Computed values

formula, symmetry, case, functional, result, expt.
SnSiO4, P21/c, +2.4% biaxial strain in the (001) plane, r2SCAN, longest distance from O to its first shell of neighbours 2.094 Å; strain normal to the (001) plane -1.404 %, -
elpasolite cesium sodium yttrium fluoride, Fm-3m, -, PET-MAD-S 1.6+D3(BJ) (machine-learned potential), shear modulus (Hill average) 22.99 GPa; Young's modulus (Hill average) 57.98 GPa; elastic constant C11 71.02 GPa; elastic constant C12 25.06 GPa; elastic constant C44 23.00 GPa; Poisson's ratio (Hill average) 0.261, -
Fe5B2Si, I4/mcm, -0.75% uniaxial strain along [001], PBEsol, density of states within about 0.4 eV of the Fermi level 0.880 states/eV per atom; spin polarisation near the Fermi level -40.40 %; largest spin moment on one atom 2.094 μB, -
Hg2TeS, Ima2, -, PBEsol, volume 24.5 Å³ per atom, -
SrPbF4, R-3m, -, HSE06@PBE, theoretical band gap 5.96 eV, -
WC-type vanadium nitride, P-6m2, -, GFN1-xTB (tight binding), volume 7.8 Å³ per atom, VN (Fm-3m): volume 8.79 Å³/atom (diffraction)
InPb, C2/m, -, PBEsol, density of states within about 0.2 eV of the Fermi level 0.457 states/eV per atom; mean Fermi velocity 10.72 10⁵ m/s, -
SnO2 (tin dioxide), P4_2/nmc, -, PBE, volume 11.9 Å³ per atom, SnO2 (P42/mnm): volume 11.91 Å³/atom (diffraction)